First-principles data

| Formula | Symmetry | Case | Theory | Remark | Result | experiment |
|---|---|---|---|---|---|---|
| Fe | Fm-3m | - | DFT-PBE | doubtful | density of states within about 0.2 eV of the Fermi level 1.610 states/eV per atom; mean Fermi velocity 3.766 10⁵ m/s | - |
| Pt2PdNiSi4 | Pm | -0.75% isotropic strain within the (001) plane | DFT-PBEsol | - | lattice constant a 5.409 Å; lattice constant b 3.484 Å; lattice constant c 5.946 Å; density 9.893 g/cm³; mean distance to the nearest neighbour 2.372 Å; shortest distance from Pd to its first shell of neighbours 2.400 Å | - |
| Ge2ScGaTe5 | P3m1 | - | rev-vdW-DF2 | - | density of states within about 0.2 eV of the Fermi level 0.411 states/eV per atom | - |
| ordered W0.5Mo0.5Te2 | - | two-dimensional crystal | DFT (LDA) | doubtful | mean electron mass 0.55 m_e | - |
| ordered NbS1.5Se0.5 | P3m1 | - | PBE+D3(BJ) | doubtful | density of states within about 0.4 eV of the Fermi level 0.690 states/eV per atom | - |
| ZrGeO4 | I-4m2 | - | DFT-PBEsol | - | lattice constant a 3.819 Å; lattice constant c 10.25 Å; density 5.062 g/cm³; mean distance to the nearest neighbour 1.931 Å; shortest distance from O to its first shell of neighbours 1.888 Å; longest distance from O to its first shell of neighbours 2.429 Å | - |
| Pb2ZrSnO6 | Fm-3m | external pressure of 5 GPa | HSE06@PBE | - | calculated band gap 3.67 eV | - |
| α-PbF2 | Pnma | +1% isotropic strain within the (010) plane | SevenNet-0 (machine-learned potential) | - | volume 17.0 Å³/atom | unstrained PbF2 (Pnma): volume 16.01 Å³/atom (diffraction) |
| NaTiNCl | R3m | - | DFT-PBEsol | - | net moment 0.24 μB/atom | - |
| SnTiC2 | R-3m | -3.6% isotropic strain within the (0001) plane | DFT-PBEsol | - | lattice constant a 3.096 Å; lattice constant c 15.90 Å; density 7.195 g/cm³; mean distance to the nearest neighbour 2.201 Å; shortest distance from C to its first shell of neighbours 2.176 Å; longest distance from C to its first shell of neighbours 2.276 Å | - |
| NaLiS2 | P63/mmc | -1.5% biaxial strain in the (0001) plane | HSE06@PBE | - | calculated band gap 1.86 eV | - |
| ordered AlP0.5As0.5 | P3m1 | - | PET-OMAD-S (machine-learned potential) | - | volume 21.6 Å³/atom | - |
| RuFeTe2Se2 | P2/m | - | PET-OMat-S (machine-learned potential) | - | lowest optical phonon at the zone centre (negative if imaginary) 112.6 cm⁻¹ | - |
| NaZnHBr2 | Pmmm | external pressure of 15 GPa | DFT-PBEsol | - | calculated band gap 1.11 eV | - |
| PbSnO3 | P4mm | - | vdW-DF-cx | - | volume 14.2 Å³/atom | PbSnO3 (Fd-3m): volume 15.39 Å³/atom (diffraction) |
| rock-salt HfN | Fm-3m | - | DFT-PBEsol | - | volume 11.4 Å³/atom | volume 11.53 Å³/atom (diffraction) |